DFT results

GGA-PBE gives tetragonal B2C2Tm (P4/mbm) a formation energy per atom of -0.44 eV atom⁻¹.
GGA-PBE predicts that ordered LiBr$_{0.2}$Cl$_{0.8}$ (I4/m, #87) has a formation energy per atom of -1.78 eV atom⁻¹.
r2SCAN+rVV10 gives ordered GeTe$_{0.75}$Se$_{0.25}$ (R3m, #160) a formation energy per atom of -0.07 eV atom⁻¹.
GGA-PBE predicts that Gd2Cl3 (C2/m) has a formation energy per atom of -1.89 eV atom⁻¹.
GGA-PBE predicts that Sr$_{2}$LaVO$_{6}$ (Cmc2$_{1}$, #36) has a formation energy per atom of -3.01 eV atom⁻¹.
r²SCAN predicts that ilmenite CdTiO3 (R-3) has a formation energy per atom of -2.55 eV atom⁻¹. Experiment gives it a formation enthalpy of -1231 kJ/mol (298 K, Barin's thermochemical tables).
r²SCAN gives Li2O (P4/n) a formation energy per atom of -1.92 eV atom⁻¹. In the lab, Li2O (Fm-3m) shows a formation enthalpy of -143.1 kcal/mol (298.15 K).
r²SCAN gives Li$_{3}$TcO$_{4}$ (Cmmm, #65) a formation energy per atom of -1.96 eV atom⁻¹.